DFT results

[r²SCAN] Al2Pt3Rh in No. 26: volume = 14.3 A^3/atom
[r2SCAN+rVV10] BaF12P2 in No. 1: volume = 13.2 A^3/atom
[r²SCAN] AuBPd4 in No. 15: volume = 14.3 A^3/atom
[r²SCAN] NiCo16FeS16 in P4/mmm: volume = 13.6 A^3/atom
[r²SCAN] Ag5Al3 in C2/m: volume = 16.5 A^3/atom
[r2SCAN+rVV10] C3H6N7NaO2 in No. 15: volume = 9.9 A^3/atom [experiment: volume = 10.37 Å³/atom (150 K, diffraction)]
[r²SCAN] F6Rb2Sn in No. 164: volume = 16.8 A^3/atom
[r²SCAN] Hf6RhRu5 in No. 71: volume = 16.9 A^3/atom
[r²SCAN] CuS5Sc7 in No. 63: volume = 18.4 A^3/atom
[r2SCAN+rVV10] Tl2SrNb2O7 in C2/m: volume = 14.9 A^3/atom
[r²SCAN] FeNi2 in No. 71: volume = 10.9 A^3/atom
[r²SCAN] F6KRhTl in No. 149: volume = 18.3 A^3/atom
[r²SCAN] NiS2Ti6 in No. 189: volume = 14.4 A^3/atom
[r2SCAN+rVV10] Cl6LiRb2Sc in No. 225: volume = 25.0 A^3/atom
[r²SCAN] Ce4In21Pd10 in No. 12: volume = 21.5 A^3/atom [experiment: volume = 21.08 Å³/atom (diffraction)]
[r²SCAN] Y2Pd6As3 in P-62m: volume = 18.3 A^3/atom
[r2SCAN+U] HgMnO3 in No. 2: volume = 12.0 A^3/atom
[r²SCAN] Co6Sn23Y7 in No. 164: volume = 22.2 A^3/atom
[r2SCAN+U] Li3MoCl6 in P-31c: volume = 20.5 A^3/atom
[r²SCAN] Rh2GaAl in Pmma: volume = 13.4 A^3/atom
[r²SCAN] IrRh4Ti5 in No. 123: volume = 14.8 A^3/atom
[r2SCAN+rVV10] BiPu3Se8Tl3 in No. 166: volume = 31.0 A^3/atom
[r2SCAN+rVV10] Po2SeZn3 in No. 9: volume = 27.9 A^3/atom
[r²SCAN] CuInNiZr in No. 216: volume = 15.8 A^3/atom
[r2SCAN+rVV10] Ba2NpRb3Te6 in No. 12: volume = 42.5 A^3/atom
[r2SCAN+rVV10] CeErSe3 in No. 63: volume = 26.4 A^3/atom
[r²SCAN] V6Cr5Ir in Immm: volume = 12.9 A^3/atom
[r2SCAN+rVV10] BaBi3 in Pm-3m: volume = 33.3 A^3/atom
[r²SCAN] LiO12P3SnTi in No. 161: volume = 12.6 A^3/atom
[r²SCAN] epsilon-Co in No. 213: volume = 10.9 A^3/atom [experiment: Co (Fm-3m): volume = 11.13 Å³/atom (291 K, diffraction)]
[r2SCAN+rVV10] O7Pu2Tl3 in No. 65: volume = 16.7 A^3/atom
[r²SCAN] LaNbO6Sr2 in No. 14: volume = 15.1 A^3/atom